Calculated properties

Formula	Symmetry	System	Method	Remark	Result	lab value
InCo3BiS2	#166	-	DFT-PBE	doubtful: it includes the strain energy of another functional's geometry	enthalpy of formation -0.22 eV atom⁻¹	-
Cu2Fe2AsSb	#99	-	DFT (LDA)	-	density of states within about 0.2 eV of the Fermi energy 0.700 states/eV per atom; DOS spin polarization near EF -16.87 %; largest single-site spin moment (m_max) 2.156 Bohr magnetons	-
FeGa13	#12	-	DFT-PBE	doubtful: it includes the strain energy of another functional's geometry	enthalpy of formation 0.05 eV atom⁻¹	-
MnMoN2	#187	-	DFT (r2SCAN)	-	atomic volume 10.2 Å3/atom	-
Sn	#194	-	DFT (LDA)	-	DOS at the Fermi level 0.033 states/eV per atom	-
LiSbZr2O6	#123	-	MACE-MPA-0 (machine-learned potential)	-	softest optical mode frequency at q = 0 (negative if unstable) -252.3 cm^-1	-
NaHS	#11	-	DFT (LDA)	without LO-TO splitting	maximum zone-center phonon frequency (no LO-TO splitting) 2375 cm^-1	-
InGaPAs	#156	-	PET-MAD-S 1.6 (machine-learned potential)	without LO-TO splitting	maximum zone-center phonon frequency (no LO-TO splitting) 329 cm^-1	-
Hf2Zr2C3N	R3m	-	LAK	doubtful: it includes the strain energy of another functional's geometry	enthalpy of formation -1.25 eV atom⁻¹	-
Pb3ZrTi2O9	#6	uniaxially strained by -0.5% along [010]	MACE-MPA-0+D3(BJ) (machine-learned potential)	-	E(ε) − E(0) 0.137 meV per atom; uniaxial stress (tension positive) -0.640 GPa	-
GeSiO4	Ima2	at 3 GPa	rigid-ion Morse (force field)	-	atomic volume 16.1 Å3/atom	-
LiZnB2	#187	-	DFT-PBEsol	doubtful: it includes the strain energy of another functional's geometry	enthalpy of formation 0.15 eV atom⁻¹	-
BaMnAsBi	#119	using the BaMnSbBi cell parameters	hybrid DFT (HSE06)	doubtful: the step to a band edge, which was taken from another method's bands, may not hold here	computed minimum direct band gap 0.598 eV	-
BaMnWSnO6	#216	-	DFT-PBE	-	computed bandgap energy 0.00 eV	-
NbMoN2	P63/mmc	-	DFT (r2SCAN)	-	density of states within about 0.2 eV of the Fermi energy 0.312 states/eV per atom	-
InCrO3	#161	-	DFT-PBE	-	largest single-site spin moment (m_max) 2.419 Bohr magnetons	InCrO3 (Pnma): ordered moment 2.5 μB (for Cr, at 1.5 K, by neutron diffraction, on a polycrystal)
rock-salt LiCl	Fm-3m	+2.4% biaxial strain in the (110) plane	DFT-PBEsol	doubtful	harmonic mean of the directional hole effective masses 1.104 m_e	-
TaO2Cl	#131	pressurized to 4.5 GPa	WC	-	atomic volume 18.2 Å3/atom	-
BaZrPb2Se7	#74	-	SevenNet-l3i5 (machine-learned potential)	-	enthalpy of formation -0.76 eV atom⁻¹	-
GaS	-	sheet, on the lattice of GaSe	DFT-PBEsol	-	electron affinity 4.47 eV	-
cubic SrSnO3	Pm-3m	-	DFT-PBE	-	computed bandgap energy 0.95 eV	SrSnO3 (Pnma): band gap 4.0 eV (approximate value)
LiVNbO4	#95	-	DFT-PBEsol	not the ground state	largest single-site spin moment (m_max) 1.814 Bohr magnetons	-
cubic perovskite RbPbCl3	#221	pressurized to 2 GPa	DFT-PBE	-	harmonic mean of the directional hole effective masses 0.170 m_e	-
Ga3AlAs3Sb	#8	uniaxially strained by +1.6% along [001], zero transverse strain	DFT-PBEsol	doubtful: the gap is so narrow that the bands may be inverted	harmonic mean of the directional hole effective masses 0.058 m_e	-
Li2SrTa2S7	#139	-	DFT-PBE	-	atomic volume 20.9 Å3/atom	-
WSeTe	#186	-	PBE+D3(BJ)	-	computed bandgap energy 0.69 eV	-
hcp Y	P63/mmc	-	DFT-PBEsol	-	density of states within about 0.2 eV of the Fermi energy 1.944 states/eV per atom; ⟨vF⟩ 2.591 10⁵ m/s	-
TaNbC	#156	P3m1 configuration, 10% heteroatomic pairs	DFT (r2SCAN)	doubtful: it includes the strain energy of another functional's geometry	relative energy vs. the P3m1 ordering with 40% heteroatomic pairs 2.023 meV per atom	-
Sc2GaAlO6	P-6m2	-3.6% biaxial strain in the (0001) plane, other dimensions held	DFT-PBEsol	-	average electron effective mass 0.60 m_e	-
NiSi2	Fm-3m	-	GFN1-xTB (tight binding)	-	atomic volume 15.0 Å3/atom	volume 13.17 Å³/atom (diffraction)
Ce2Al2GeSi	#44	uniaxially strained by +1% along [001]	DFT-PBE	-	net magnetic moment μ 0.31 μ_B/atom	-
HfMoN2	#174	-	DFT-PBE	-	a 5.269 Å; c-axis length 5.852 Å; theoretical density 10.71 g cm⁻³; average nearest-neighbor distance ⟨dNN⟩ 2.070 Å	-